DFT results

PET-OMAD-S (machine-learned potential) run on tetragonal TaPd (P4/mmm, tetragonal) (remark: without LO-TO splitting) finished: highest-frequency Γ mode without LO–TO splitting = 174 cm⁻¹
optPBE-vdW run on trigonal Fe₂Co (P3̄m1, trigonal) finished: net spin moment = 2.29 μ_B/atom
PBEsol run on tetragonal Rh₃CuTi₄ (P4/mmm, tetragonal) (remark: doubtful: the cell is unstable against strain in DFT) finished: elastic stiffness coefficient c11 = 186.5 GPa, elastic stiffness coefficient c12 = 213.4 GPa, elastic stiffness coefficient c13 = 169.9 GPa, elastic stiffness coefficient c33 = 229.0 GPa, elastic stiffness coefficient c44 = 66.44 GPa
PBEsol run on trigonal Nb₃Co₂Cu (P3̄m1, trigonal), [112̄0] axis strained uniaxially by -2% finished: density of electronic states g(E) within roughly 0.2 eV on either side of the Fermi level = 0.819 states/eV per atom, total energy per atom referenced to zero strain = 3.646 meV/atom, σ_uniaxial (tensile > 0) = -4.185 GPa
r²SCAN run on CePdP (P63/mmc) finished: density of electronic states g(E) within roughly 0.2 eV on either side of the Fermi level = 0.890 states/eV per atom, spin polarization near E_F = 85.19 %, largest atomic spin magnetic moment = 0.933 μB
r2SCAN+SOC run on tetragonal Nb₃Ta₄Mo (P4/mmm, tetragonal) finished: density of electronic states g(E) within roughly 0.2 eV on either side of the Fermi level = 1.204 states/eV per atom
PBEsol+SOC run on GdTaO4 (P2/c), +1% biaxial strain in the (001) plane finished: net spin moment = 1.16 μ_B/atom [lab value: unstrained GdTaO4 (C2/c): saturation moment per atom = 1.147 μB (powder, saturating magnetisation at 2 K and 9 T)]
vdW-DF3-opt2 run on cubic Sc₃PtO (Pm3̄m, cubic) (remark: without LO-TO splitting) finished: highest-frequency Γ mode without LO–TO splitting = 506 cm⁻¹
MACE-MPA-0 (machine-learned potential) run on monoclinic Fe₃Pt₆MnNi₂ (C2/m, monoclinic) (remark: not the ground state) finished: Hill-averaged shear modulus G_H = 79.04 GPa, E_Hill = 209.1 GPa, maximum zone-centre phonon frequency ω_max of the modelled cell = 233.1 cm⁻¹, FePt₂Ni–FePt₂Mn mixing energy (Cmmm endmembers as reference) = -16.86 meV/atom, Poisson's ratio from the Hill-averaged bulk and shear moduli = 0.323, polycrystalline P-wave velocity = 4.493 km s⁻¹
r2SCAN+D4 run on monoclinic Ga₂B₂N₂SbAs (Cm, monoclinic) finished: density of electronic states g(E) within roughly 0.4 eV on either side of the Fermi level = 0.069 states/eV per atom
PBEsol run on cubic K₂HfNbO₆ (Fm3̄m, cubic) finished: Poisson's ratio from the Hill-averaged bulk and shear moduli = 0.259, polycrystalline P-wave velocity = 7.305 km s⁻¹, speed of sound (shear waves, polycrystal) = 4.166 km s⁻¹, Debye temperature from elastic constants = 580.2 K
LDA run on tetragonal SrPtPb₃ (I4mm, tetragonal), external pressure of 5 GPa finished: volume per atom = 26.1 A^3/atom